ordered Cd<sub>0.25</sub>Zn<sub>0.75</sub>S (No. 6), -2.4% biaxial strain in the (100) plane by PBEsol → volume per atom 19.9 A^3/atom
ordered CGe<sub>1.5</sub>Si<sub>3.5</sub> (No. 8) by LDA → volume per atom 17.0 A^3/atom
La3Mn3Al2C2 (P-4m2), at 8 GPa by PBEsol → volume per atom 17.2 A^3/atom
L11 NiCu (R-3m) by PET-MAD-S 1.6 (machine-learned potential) → volume per atom 10.8 A^3/atom
Mg<sub>2</sub>Cd<sub>4</sub>Se<sub>3</sub>Te<sub>3</sub> (No. 156) by PET-OMAD-S (machine-learned potential) → volume per atom 30.6 A^3/atom
Li2TaNbS6 (R3), +2% biaxial strain in the (0001) plane by PBE → volume per atom 20.0 A^3/atom
Heusler TaRu<sub>2</sub>Al (No. 225) by PBE → volume per atom 14.8 A^3/atom
InSc<sub>3</sub>O<sub>6</sub> (No. 146) by PBEsol → volume per atom 11.9 A^3/atom
MnNi<sub>2</sub>Ge<sub>2</sub> (No. 63) by PBE → volume per atom 14.2 A^3/atom
Sc<sub>2</sub>AlN<sub>3</sub> (No. 71) by PET-OMAD-S (machine-learned potential) → volume per atom 10.3 A^3/atom
ordered MgSn<sub>0.5</sub>Si<sub>0.5</sub>N<sub>2</sub> (No. 5), at 8 GPa by MACE-MPA-0+D3(BJ) (machine-learned potential) → volume per atom 11.7 A^3/atom
2H-WSSe (No. 186) by optB88-vdW → volume per atom 19.8 A^3/atom
MgMn<sub>4</sub>O<sub>8</sub> (No. 216) by PBE → volume per atom 10.7 A^3/atom
LiNbP2 (R-3m) by PET-MAD-S 1.6 (machine-learned potential) → volume per atom 17.0 A^3/atom
Sc4InN5 (R-3m) by PET-OMat-S (machine-learned potential) → volume per atom 11.8 A^3/atom
ordered InP<sub>0.5</sub>As<sub>0.5</sub> (No. 115), +0.8% biaxial strain in the (110) plane by GFN1-xTB (tight binding) → volume per atom 27.4 A^3/atom
ordered TlGaSe<sub>1.5</sub>Te<sub>0.5</sub> (No. 160) by PBE+D3(BJ) → volume per atom 28.3 A^3/atom
AuInSn<sub>2</sub> (No. 99) by PET-OMAD-S (machine-learned potential) → volume per atom 23.3 A^3/atom
KCo2In9 (P6/mmm), -3% biaxial strain in the (10-10) plane by MACE-MPA-0 (machine-learned potential) → volume per atom 23.8 A^3/atom; vs lab value: unstrained KCo2In9 (P6/mmm): volume = 23.63 Å³/atom (293 K, diffraction)
cubic perovskite CaTiO<sub>3</sub>, at 2.5 GPa by SevenNet-l3i5 (machine-learned potential) → volume per atom 11.6 A^3/atom; vs lab value: CaTiO3 (Pnma) at ambient pressure: volume = 11.18 Å³/atom (diffraction)
TiSiC<sub>2</sub> (No. 156), +2% biaxial strain in the (0001) plane by LDA → volume per atom 11.6 A^3/atom
ScNbSn<sub>4</sub> (No. 22), +2% biaxial strain in the (010) plane by PBEsol → volume per atom 21.9 A^3/atom
magnetite (Fe<sub>3</sub>O<sub>4</sub>) (No. 227) by SevenNet-0 (machine-learned potential) → volume per atom 11.2 A^3/atom; vs lab value: volume = 10.57 Å³/atom (diffraction)
Ag<sub>2</sub>Au<sub>2</sub>PF (No. 99), at 10 GPa by r2SCAN → volume per atom 15.7 A^3/atom
ordered Mg<sub>0.5</sub>Zn<sub>0.5</sub>Se (No. 156) by SevenNet-0 (machine-learned potential) → volume per atom 25.3 A^3/atom
ZnSnP<sub>2</sub> (No. 43), I-4 order by SevenNet-0+D3(BJ) (machine-learned potential) → volume per atom 22.4 A^3/atom
Ni<sub>2</sub>AuSn (No. 123) by PBE → volume per atom 15.0 A^3/atom
quartz-type GeO<sub>2</sub> by rigid-ion Morse (force field) → volume per atom 16.6 A^3/atom; vs lab value: volume = 13.53 Å³/atom (diffraction)
CuFe<sub>7</sub>C<sub>2</sub> (No. 123), -1% biaxial strain in the (001) plane by PET-OMat-S (machine-learned potential) → volume per atom 10.6 A^3/atom
ordered W<sub>0.6</sub>Mo<sub>0.4</sub>Si<sub>2</sub> (No. 12) by PBEsol → volume per atom 13.3 A^3/atom
VNbO<sub>4</sub> (No. 65), +0.5% biaxial strain in the (100) plane by PET-OMat-S (machine-learned potential) → volume per atom 11.7 A^3/atom
CaCdMo<sub>2</sub>O<sub>8</sub> (No. 82) by SevenNet-l3i5 (machine-learned potential) → volume per atom 13.3 A^3/atom